{"formula": "Ge2As2Te5", "sg": "P-3m1", "case": "uniaxial strain ∥ [11-20]: +1.5%, transverse dimensions constant", "xc": "GLLB-SC", "computed E_g (direct) [eV]": 0.668}
{"formula": "Co2Si", "sg": "P63/mmc", "xc": "PBE", "N(E) within ~0.2 eV of E_F [states/eV per atom]": 0.927}
{"formula": "SnSi4C5", "sg": "R3m", "xc": "PET-OMAD-S (machine-learned potential)", "remark": "without LO-TO splitting", "highest optical phonon frequency at Γ [1/cm]": 898}
{"formula": "double perovskite Sr2GaTaO6", "sg": "Fm-3m", "xc": "PBEsol", "V/N [Å3/atom]": 12.3, "experiment": "Sr2GaTaO6 (I4/m): volume 12.27 Å³/atom (298 K, diffraction)"}
{"formula": "NbTi3O8", "sg": "C2/m", "case": "+1.2% uniaxial strain parallel to [100]", "xc": "PBE", "V/N [Å3/atom]": 11.1}
{"formula": "ordered Sn0.5Ge0.5", "sg": "P63/mmc", "xc": "r²SCAN", "E_f [eV atom⁻¹]": 0.30}
{"formula": "GeSi5N8", "sg": "Pm", "case": "-2.25% biaxial strain in the (100) plane", "xc": "LDA", "maximum distance from Ge to its first-shell neighbors [Å]": 1.818, "ε_⊥ (normal to the (100) plane) [%]": 1.746}
{"formula": "zinc-blende CdSe", "sg": "F-43m", "xc": "PBEsol", "remark": "doubtful", "calculated density [g cm⁻³]": 5.667, "experiment": "density 5.66 g/cm³ (zinc blende)"}